First-principles data

| compound | symmetry | case | measured | functional | result |
|---|---|---|---|---|---|
| GeMgO3 ilmenite | - | - | - | a fit to the RPA's screening (on r2SCAN's bands) | inverse range of the screening 1.47 Å⁻¹ |
| tetragonal DyGePd5 | P4/mmm, tetragonal | - | - | r²SCAN | density 10.91 g/cm³; energy above competing phases -24 meV/atom; states at Fermi level 0.14 per eV per atom |
| monoclinic LuN3Zr2 | C2/m, monoclinic | - | - | r²SCAN | formation energy -1.99 eV/atom |
| monoclinic AgN2O6 | C2/c, monoclinic | - | - | r2SCAN+D4 | largest atomic moment 0.35 μB; magnetisation 0.00 T; lead of parallel spins over the best other order -41 meV per magnetic atom |
| monoclinic B2Lu2Na2O10Te | P21/c, monoclinic | - | - | HSE | calculated band gap 5.06 eV |
| NaTa2C3 | P-3m1 | - | - | r²SCAN | volume 12.5 Å³/atom |
| cubic Ca6MoO8 | Fm-3m, cubic | - | - | r2SCAN+U | largest atomic moment 1.12 μB; magnetisation 0.00 T; lead of parallel spins over the best other order -3 meV per magnetic atom |
| orthorhombic AgNbRb2S4 | Fddd, orthorhombic | - | - | an optimally tuned hybrid (PBE-based, with a spin-orbit correction) | calculated excess of the least direct gap over the band gap, by the optimally tuned hybrid 0.03 eV |
| monoclinic AlCuSSe | Cc, monoclinic | - | - | HSE | formation energy -0.89 eV/atom |
| Pt3In2 | P63/mmc | (0001) surface, sites: 2 | - | the study of adsorption in the RPA (on RPBE's orbitals and structures) | energy of CO on one atom less that at its best other site, in the RPA -0.11 eV |
| cubic CaO4Y2 | Fd-3m, cubic | Ca-on-Y antisite | - | r2SCAN, against HSE06's band edges | defect's acceptor level, above the valence-band top 1.09 eV; defect's deepest level, from the nearer band edge 1.09 eV |
| ZrNiAu | Pnma | (001) surface, no spin | - | r²SCAN | surface energy 1.84 J/m2 |
| Ba2NiRh | R3m | - | - | a calculation of the electrons' pair interaction (RPA screening on LDA's bands, with Morel-Anderson retardation) | Coulomb repulsion μ* for phonons of 25 meV 0.13 |
| Sr23SnNb4O32 | Cm | - | - | HSE | calculated band gap 1.15 eV |
| (131)-oriented monoclinic LuO6TaTi surface | P21/c, monoclinic | - | - | r²SCAN | ionization potential 7.05 eV |
| orthorhombic Cu2GeMnSe4 | Pmn21, orthorhombic | - | band gap = 1.48 eV | r²SCAN | calculated band gap 0.56 eV |